Computed values

AsTe (space group Fm-3m), -0.5% biaxial strain in the (001) plane
functional: SevenNet-l3i5 (machine-learned potential)
cell volume per atom: 25.9 Å³/atom

PbSiAs2 (space group R3m)
functional: PBE+D3(BJ)
electronic DOS in a window of about ±0.2 eV centered on the Fermi energy: 0.154 states/eV per atom
mean magnitude of the group velocity on the Fermi surface: 3.715 10⁵ m/s

AuCoMg (space group Amm2)
functional: EAM (force field)
remark: doubtful: it relaxed to a cell whose proportions differ from the given one's by over 8%
bulk modulus: 122 GPa

InRu (space group Pm-3m)
functional: PET-OMat-S (machine-learned potential)
bulk modulus: 154 GPa

CuCo2Ti (space group P3m1)
functional: PW91
net spin moment: 0.76 μB per atom

In2Au3Sb (space group C2/m)
functional: PET-OMAD-S (machine-learned potential)
bulk modulus: 80 GPa

NbTaCN (space group P4/mmm), +2.4% equibiaxial strain in (100), other strain components zero
functional: r²SCAN
average nearest-neighbor distance ⟨d_NN⟩: 2.242 Å
d_min(N–first shell): 2.242 Å
longest N bond length in the first coordination shell: 2.282 Å

wurtzite gallium nitride, under uniaxial strain of +2% in the [1-100] direction
functional: GGA-PBE
average transverse strain: -0.446 %

stishovite (silica) (space group P4_2/mnm), under uniaxial strain of +3% in the [100] direction, other dimensions fixed
functional: HSE06@PBE
calculated smallest valence-to-conduction band gap at the same k-point: 7.107 eV
experiment: unstrained SiO2 (P42/mnm): optical gap = 8.75 eV (single crystal, 290 K, optical absorption threshold)

ordered Ge0.5Si0.5O2 (space group I-4), +1.5% equibiaxial strain in (110), other strain components zero
functional: revPBE
calculated band gap: 4.48 eV

Mg4MnS5 (space group P3m1)
functional: SevenNet-l3i5 (machine-learned potential)
bulk modulus: 57 GPa

zinc-blende Si0.5Ge0.5
functional: GGA-PBE
remark: without LO-TO splitting
highest-frequency Γ mode without LO–TO splitting: 401 cm^-1
experiment: Si0.5Ge0.5 (diamond-type random alloy, Fd-3m): highest zone-centre phonon = 490 cm⁻¹ (film, 300 K, Raman scattering)

CdCu6Li (space group P4/mmm)
functional: AM05
remark: doubtful: it relaxed to a cell whose proportions differ from the given one's by over 8%
softest optical mode frequency at q = 0 (negative if unstable): 107.5 cm^-1

TaNb2N3 (space group P3m1)
functional: r2SCAN+rVV10
calculated band gap: 0.00 eV

Al2Ga4N5P (space group P3m1)
functional: PET-OMAD-S (machine-learned potential)
single-crystal elastic constant C44: 76.03 GPa
ν_H: 0.281
estimated Vickers hardness (empirical correlation): 12.18 GPa
aggregate compressional wave velocity V_P: 7.344 km s⁻¹
polycrystalline shear wave velocity: 4.053 km s⁻¹
θ_D^el: 583.6 K

GeSi5C6 (space group P3m1)
functional: GGA-PBE
remark: without LO-TO splitting
highest-frequency Γ mode without LO–TO splitting: 907 cm^-1

B2PN, freestanding sheet, strained -3% along both in-plane axes
functional: GGA-PBEsol
average nearest-neighbor distance ⟨d_NN⟩: 1.516 Å
height difference Δz between the highest and lowest atoms: 0.000 Å
d_min(B–first shell): 1.419 Å
longest B bond length in the first coordination shell: 1.496 Å

titanium dioxide-II, under uniaxial strain of +0.5% in the [001] direction
functional: DFT-LDA
directionally averaged hole effective mass (harmonic mean): 1.417 m_0
total energy per atom referenced to zero strain: 0.180 meV/atom
tension-positive uniaxial stress: 1.392 GPa
experiment: unstrained TiO2 (anatase, I41/amd): hole mass = 0.8 m_e (298 K)

WTiSi2 (space group Imm2), -0.5% uniaxial strain along [001]
functional: PET-OMat-S (machine-learned potential)
cell volume per atom: 14.7 Å³/atom

CdSnO3 (space group C2/m), +1.2% uniaxial strain along [010]
functional: MACE-MPA-0 (machine-learned potential)
cell volume per atom: 14.2 Å³/atom

ordered NiGe0.25Si0.75 (space group Pm), (010) plane strained biaxially by +1.2%
functional: SevenNet-l3i5 (machine-learned potential)
total energy per atom referenced to zero strain: 1.084 meV/atom
average in-plane stress (tensile positive): 1.127 GPa

ordered Ge0.5Si0.5C (space group P-6m2), +1.5% equibiaxial strain in (0001), other strain components zero
functional: PBE0@PBE
calculated smallest valence-to-conduction band gap at the same k-point: 2.834 eV

Al2AgCo (space group P4/mmm), under uniaxial strain of -1% in the [001] direction
functional: DFT-LDA
electronic DOS in a window of about ±0.2 eV centered on the Fermi energy: 0.487 states/eV per atom
mean magnitude of the group velocity on the Fermi surface: 4.482 10⁵ m/s
spin polarization ratio near the Fermi energy: -4.46 %
maximum local spin moment: 0.308 μB

Co3PtGe2Si2 (space group Pm), under uniaxial strain of +2% in the [001] direction, other dimensions fixed
functional: r²SCAN
electronic DOS in a window of about ±0.2 eV centered on the Fermi energy: 0.339 states/eV per atom
total energy per atom referenced to zero strain: 4.465 meV/atom
tension-positive uniaxial stress: 5.596 GPa